Formula, Symmetry, Case, Theory, Result, lab value
Pt, R-3m, -2% biaxial strain in the (0001) plane, HSE06, volume per atom 14.9 Å3/atom, unstrained Pt (Fm-3m): volume 15.08 Å³/atom (diffraction)
W₂AlC, P6₃/mmc, -, PET-MAD-S 1.6 (machine-learned potential), polycrystalline shear modulus in the Voigt-Reuss-Hill approximation 93.53 GPa; E_VRH 240.1 GPa; second-order elastic constant C11 270.5 GPa; second-order elastic constant C12 68.37 GPa; second-order elastic constant C13 189.8 GPa; second-order elastic constant C33 382.3 GPa, -
chalcopyrite MgSiAs₂, I4̄2d, -, WC, strong-absorption onset (α = 10 μm⁻¹) 2.162 eV; R at 589 nm 40.34 %; real refractive index (589 nm) 4.458; Im(ñ) at 589 nm 0.317; real refractive index (193 nm) 1.295; Im(ñ) at 193 nm 2.546, -
Ca₂BiSbO₆, R3̄, -, PBEsol, conduction-band effective mass 0.60 m_e, -
KWOsO6, P312, -, PBEsol, formation enthalpy -1.65 eV atom⁻¹, -
InGa₂Al₃As₆, R3, -, r²SCAN, volume per atom 23.7 Å3/atom, -
CH8N4O4Te, P-1, +1% biaxial strain in the (100) plane, r²SCAN+D3(BJ), lattice parameter a 6.772 Å; unit-cell edge length b 7.071 Å; cell length c 7.874 Å; density 2.664 g/cc; average nearest-neighbor distance ⟨d_NN⟩ 1.238 Å; shortest center-to-vertex distance in the N coordination polyhedron 1.011 Å, -
C6H10S2, P21/c, -1.5% biaxial strain in the (001) plane, r²SCAN+D3(BJ), calculated smallest valence-to-conduction band gap at the same k-point 3.576 eV, -